First-principles data

hcp platinum (P6₃/mmc, No. 194) by PET-OMAD-S (machine-learned potential) → energy relative to fcc 58.69 meV per atom
GeO2 (P6222), at 6 GPa by DFT (PBE) → V/N 15.7 Å³/atom; vs measured: GeO2 (P42/mnm) at ambient pressure: volume 9.26 Å³/atom (diffraction)
RhPtO4 (Cmmm) by SevenNet-0 (machine-learned potential) (remark: without LO-TO splitting) → top zone-centre optical mode 684 cm^-1
CaH₄ZnO₄, atomically thin sheet by rev-vdW-DF2 (remark: doubtful) → harmonic mean of the directional hole effective masses 1.259 m₀